DFT results

MACE-MPA-0 (machine-learned potential) predicts that Ag1 Au4 Ba2 Sb3 [P4̄m2] (remark: without LO-TO splitting) has an ω_max(Γ) of 147 cm⁻¹.
PBEsol predicts that Sn3Ti3CoSeS [P-6] has a softest optical mode frequency at q = 0 (negative if unstable) of -97.86 cm⁻¹.
mTASK gives Te6 Ti1 W1 Zr1 [P312] a theoretical bandgap energy of 0.0 eV.
r2SCAN gives Hg2 Mg1 Pb3 Te6 [Cmmm] a lattice parameter along the a axis of 6.373 Å, a b-axis lattice constant of 18.61 Å, a c lattice constant of 6.373 Å, a calculated density of 7.963 g/cm³, an avg. NN distance rNN of 3.043 Å and a minimum distance from Te to its nearest neighbors of 2.887 Å.
PBEsol+U gives Bi1 Fe1 Nb1 O6 Sr1 [R3] ((0001)-plane biaxial strain: -1.5%) a total magnetic moment per atom of 0.4 μB/atom.
HSE06 gives Cs2 S1 Sn2 Te2 [C2/m] a formation energy of -0.7 eV per atom.
r²SCAN+rVV10 gives a nanosheet of Nb2 S3 Te1 (remark: doubtful) a work function φ of 6.0 eV.
r2SCAN predicts that Ag2 Cl6 Pu1 [C2/m] (remark: doubtful; without LO-TO splitting) has an ω_max(Γ) of 288 cm⁻¹.
r2SCAN gives Ca1 K2 O4 Sn1 [P2/m] an atomic volume of 15 Å³/atom.
AM05 predicts that LaYAl2O6 [P4/mmm] has an atomic volume of 10 Å³/atom.
r²SCAN+SOC gives Au3 Y4 Zn1 [P4/mmm] ((001)-plane biaxial strain: -3%) (remark: doubtful) an E_strain of 16.42 meV atom⁻¹.
PBEsol+DMFT predicts that stannite CuMn₂InSe₄ has a maximum dynamically screened moment of a d shell in the paramagnetic state of 4.809 Bohr magnetons and a largest unscreened (instantaneous) d-shell local moment of 4.829 Bohr magnetons.
PBEsol+SOC predicts that Ba1 Si1 Zn2 [R3m] has a mean density of states in a window of roughly ±0.2 eV centred on EF of 0.505 states/eV per atom and a mean magnitude of the group velocity on the Fermi surface of 4.072 10⁵ m/s.
r2SCAN gives C2 Ta3 Zr1 [C2/m] a formation energy of -0.7 eV per atom.
HSE06 predicts that Co3 Ni1 Si4 Y2 [C222] (remark: doubtful: it includes the strain energy of another functional's geometry) has a formation energy of -0.7 eV per atom.
HSE06 predicts that WIrCu4 [F-43m] has a mean density of states in a window of roughly ±0.2 eV centred on EF of 0.439 states/eV per atom.
PET-MAD-S 1.6 (machine-learned potential) gives As1 S3 Sc3 [P2₁/m] a softest optical mode frequency at q = 0 (negative if unstable) of 65.52 cm⁻¹.
PBEsol gives Ba2 Cu1 O6 U1 [I4/mmm] a lattice parameter along the a axis of 5.726 Å, a c lattice constant of 8.869 Å, a calculated density of 7.678 g/cm³ and an avg. NN distance rNN of 2.161 Å. Experiment gives it a = 5.785, c = 8.842 Å.
PET-OMAD-S (machine-learned potential) predicts that cadmium oxide (CdO) [Pm3̄m] (external pressure of 6 GPa) has an atomic volume of 12 Å³/atom. Measurements on CdO (Fm-3m) at ambient pressure find a volume of 12.94 Å³/atom (diffraction).
r²SCAN+rVV10 predicts that O8 S2 Sn1 [C2/m] has a theoretical bandgap energy of 3.7 eV.
r2SCAN gives O1 Zr3 [P6₃22] (external pressure of 20 GPa) a mean density of states in a window of roughly ±0.2 eV centred on EF of 0.537 states/eV per atom.
HSE06 predicts that Ga1 In1 P2 [P3m1] ((0001)-plane biaxial strain: +1.5%) has a lattice parameter along the a axis of 4.062 Å, a c lattice constant of 19.64 Å, a calculated density of 4.373 g/cm³, an avg. NN distance rNN of 2.440 Å, a minimum distance from Ga to its nearest neighbors of 2.367 Å and a longest Ga–X distance (X = first-shell neighbor) of 2.455 Å.
HSE06 predicts that Cd2 Co1 Mn1 [P4/mmm] has a theoretical bandgap energy of 0.0 eV.
PBEsol+SOC gives Co1 Cu3 [Cmcm] (↑↑ spin arrangement) a mean density of states in a window of roughly ±0.4 eV centred on EF of 0.759 states/eV per atom, a largest single-site spin moment (m_max) of 1.460 Bohr magnetons and a maximum absolute m_orb over all atomic sites of 0.083 Bohr magnetons.
PBEsol predicts that cubic PbVO3 [Pm-3m] (remark: doubtful) has an optical reflectivity at a wavelength of 589 nm of 23.12 %, a n at 589 nm of 2.823, an imaginary part of the refractive index at 589 nm of 0.268, a n at 193 nm of 2.393 and an imaginary part of the refractive index at 193 nm of 1.843.
PBEsol gives Ba1 O6 Te1 W1 [P3] a theoretical lowest direct band-gap energy E_dir of 3.019 eV.
r2SCAN predicts that Bi2 O7 Ta2 [Fd3̄m] has a calculated density of 9.680 g/cm³, an avg. NN distance rNN of 2.096 Å, a lattice parameter along the a axis of 10.70 Å and an average nearest-neighbor distance at the 6-coordinate Ta site of 2.014 Å.
r2SCAN predicts that Ba1 In1 P1 [P6₃/mmc] has a mean density of states in a window of roughly ±0.2 eV centred on EF of 0.459 states/eV per atom.
PBEsol predicts that C40 tungsten disilicide (+1.6% strain along the [11̄00] axis, no transverse cell relaxation) has an E_strain of 4.518 meV atom⁻¹ and a uniaxial stress σ (positive in tension) of 6.679 GPa.
PET-OMat-S (machine-learned potential) gives titanium carbide (TiC) [Cmmm] (remark: without LO-TO splitting) an ω_max(Γ) of 523 cm⁻¹.
LDA predicts that As2 Ba3 Bi1 Na3 [P6̄2m] (external pressure of 4.5 GPa) has a theoretical lowest direct band-gap energy E_dir of 0.630 eV.
r2SCAN predicts that rutile tungsten dioxide ((100)-plane biaxial strain: -1%) has a mean density of states in a window of roughly ±0.2 eV centred on EF of 0.282 states/eV per atom, an E_strain of 2.819 meV atom⁻¹ and an average in-plane normal stress (+ tensile, − compressive) of -3.913 GPa.